| compound | symmetry | case | theory | remark | result | measured |
|---|---|---|---|---|---|---|
| Y₃Np₂Au₂In₄ | Pbam, no. 55 | - | GGA-PBEsol | - | V/N 23 Å³ per atom | - |
| NaCaRe3O12 | P63/m | - | HSE06 | - | computed direct band gap 5.88 eV; computed band-gap energy (incl. SOC) 5.83 eV; crystallographic density D_x 4.76 g/cc; E_hull (compound itself excluded from the hull) -1 meV per atom | - |
| CsGaS₂ | I222, no. 23 | - | r2SCAN+rVV10 | - | net magnetization 0.0 μB/atom | - |
| LiNiO₂ | Imma, no. 74 | - | r²SCAN | - | formation energy per atom -1.5 eV per atom | LiNiO2 (R-3m): formation enthalpy = -593.2 kJ/mol (powder, 298 K, high-temperature oxide melt drop solution calorimetry) |
| Sc₃Pt₂ | R3̄, no. 148 | compare: structure | LDA | - | DFT-LDA atomic volume 19.05 Å³ per atom; formation energy in the local density approximation -1.045 eV per atom | - |
| Na₂LiSe₃ | Pm, no. 6 | no spin | HSE06 | - | computed E_g 0.7 eV | - |
| TaOF₃ | P4̄, no. 81 | - | r2SCAN+rVV10 | - | crystallographic density D_x 6.47 g/cc; E_hull (compound itself excluded from the hull) 51 meV per atom; cohesive energy 6.16 eV per atom | - |
| Rb₂SiF₆ | Fm3̄m, no. 225 | - | r²SCAN | - | crystallographic density D_x 3.51 g/cc; E_hull (compound itself excluded from the hull) -85 meV per atom; cohesive energy 4.69 eV per atom | density = 3.332 g/cm³ (293 K) |
| AlP₃O₉ | P3̄c1, no. 165 | - | r2SCAN+rVV10 | - | crystallographic density D_x 2.77 g/cc; E_hull (compound itself excluded from the hull) 7 meV per atom; cohesive energy 5.66 eV per atom | AlP3O9 (tetragonal): density = 2.78 g/cm³ |
| Cs2LiMnCl6 | P42/mnm | - | GGA-PBE | - | site magnetic moment (max.) 3.49 Bohr magnetons; magnetisation μ_0M 0.17 T; lowest energy among non-FM spin configurations, referenced to FM 1 meV per magnetic atom | - |
| BaAuO₂Br | Ama2, no. 40 | compare: mixture | LDA against the same mixture | - | ΔE_LDA vs. competing-phase mixture 247 meV per atom | - |
| OsOCl₃ | P4₂/mnm, no. 136 | - | r2SCAN+rVV10 | - | site magnetic moment (max.) 0.82 Bohr magnetons; magnetisation μ_0M 0.00 T; lowest energy among non-FM spin configurations, referenced to FM -74.5 meV per magnetic atom | - |
| EuMoO4 | I41/a | - | GGA-PBE | - | formation energy per atom -2.6 eV per atom | - |
| Al₄SiC₄ | P6₃mc, no. 186 | - | r²SCAN | - | net magnetization 0.0 μB/atom | - |
| KAlF₄ | P4/mbm, no. 127 | - | r²SCAN | - | formation energy per atom -3.7 eV per atom | - |
| CoMnPN₃ | Cc, no. 9 | - | r2SCAN+rVV10 | - | formation energy per atom -0.5 eV per atom | - |
| Ce₃AcTe₂F₈ | P3m1, no. 156 | - | r2SCAN+U | - | computed E_g 1.3 eV | - |
| RbUO₃Cl | P2₁/m, no. 11 | - | r2SCAN+rVV10 | - | formation energy per atom -2.9 eV per atom | - |
| RbNa₂Zn₃As₃ | P6₃22, no. 182 | - | r²SCAN | - | crystallographic density D_x 4.15 g/cc; cohesive energy 2.28 eV per atom | - |
| SrLaFeO₄ | P4/nmm, no. 129 | - | r2SCAN+U | - | V/N 14 Å³ per atom | - |
| TlAgSe | P4/nmm | - | r2SCAN+rVV10 | - | net magnetization 0.0 μB/atom | - |
| NaSbF₆ | Fm3̄m, no. 225 | - | r²SCAN | - | computed direct band gap 6.26 eV | - |
| NaMnSi₂O₆ clinopyroxene | - | - | r2SCAN+rVV10 | the magnetic order is undecided | net magnetization 0.4 μB/atom | - |
| Cs₂PtH₆ | Fm3̄m, no. 225 | - | HSE06 | - | computed direct band gap 4.89 eV | - |
| TiGeSiO₆ | I2₁2₁2₁, no. 24 | - | HSE06 | - | net magnetization 0.0 μB/atom | - |
| NiCrVO₅ | C2/c, no. 15 | - | r2SCAN+rVV10 | the magnetic order is undecided | net magnetization 0.0 μB/atom | - |
| TlLaBr₆ | R3, no. 146 | - | r²SCAN | - | formation energy per atom -1.4 eV per atom | - |
| HfCrP | Pnma | - | r²SCAN | - | crystallographic density D_x 9.75 g/cc; E_hull (compound itself excluded from the hull) 11 meV per atom; cohesive energy 5.36 eV per atom; DOS(E_F) 0.25 per eV per atom | - |
| CsFeO2 | I-42d | - | r2SCAN+U | - | E_hull (compound itself excluded from the hull) -107 meV per atom | - |
| chalcopyrite MgSiN₂ | I4̄2d, no. 122 | - | HSE06 | - | formation energy per atom -1.2 eV per atom | - |
| W₃FeB₄ | Pmm2, no. 25 | - | r²SCAN | - | modulus of elasticity in shear 198 GPa; Young's modulus 493 GPa | - |
| CmB₂C₂ | P4/mbm, no. 127 | - | r²SCAN | - | bulk modulus K 176 GPa | - |